A neutral V-on-Hf antisite in HfV3Ga2N2 (P3m1) (32-atom cell, from the pure elements) was studied in DFT (r2SCAN), where its formation energy equals 0.34 eV.
The (10-10) surface of Sc3NiAl3Si2 (P-62m) (22.7 Å film) was studied in vdW-DF2 (remark: doubtful: it includes the strain energy of another functional's geometry), where its surface formation energy equals 1.04 J/m2.
A neutral Pt vacancy in SnPtSe4 (P-3m1) (48-atom cell) was studied in HSE06+D3(BJ), where its calculated largest energy gap near the Fermi level equals 0.273 eV and its calculated E_LUMO − E_HOMO equals 0.273 eV.
A neutral vacant barium site (Va_{Ba}) (site 1 of 2) in Ba3SiO (#74) (30-atom cell, chemical potentials of the pure elements) was studied in hybrid DFT (HSE06) (remark: doubtful: it includes the strain energy of another functional's geometry), where its formation energy equals 2.18 eV.
CsCl-type LaTl (#221) was studied in DFT-PBEsol, where its volume equals 30.1 A^3/atom. Experimentally, it has a volume of 30.49 Å³/atom (diffraction).
Within DFT (LDA), a neutral titanium antisite on the molybdenum site (Ti_{Mo}) in Ti2MoBi (#123) (32-atom host supercell) is found to have a near-Fermi-level density of states (DOS, window half-width ≈ 0.4 eV) of 0.815 states/eV per atom.
Within DD-r2SCANH, a substitutional phosphorus impurity at the sulfur site (P_{S}) in Rb2AgTaS4 (#2) (on 1 of 16 sublattice sites) is found to have a calculated E_LUMO − E_HOMO of 2.544 eV, a net magnetic moment of the simulation cell (spin only) of 1 μB and a maximum site-projected spin moment of 0.320 μB.
Within r2SCAN+SOC, a (101)-oriented surface of Sc2Sb (#129) (film thickness 14.7 Å) (remark: doubtful: it includes the strain energy of another functional's geometry) is found to have a surface formation energy of 1.54 J/m2.
A (100)-oriented surface of MgTi2Pt2 (#127) (film thickness 11.3 Å) was studied in r2SCAN+SOC, where its work function φ equals 4.10 eV.
Sr2SnS3 (#15) was studied in DFT (r2SCAN) (remark: doubtful: it includes the strain energy of another functional's geometry), where its E_f equals -1.76 eV atom⁻¹.
Within DFT-PBEsol, the (010) surface of Ti5CrN6 (C2/m) (8.9 Å film) (remark: not the ground state) is found to have a surface formation energy of 2.84 J/m2.
Zn substituting for Ge (site 1 of 2) in HfCo4Ge6 (I-42m) (1 in 18) was studied in DFT (r2SCAN), where its near-Fermi-level density of states (DOS, window half-width ≈ 0.4 eV) equals 0.474 states/eV per atom.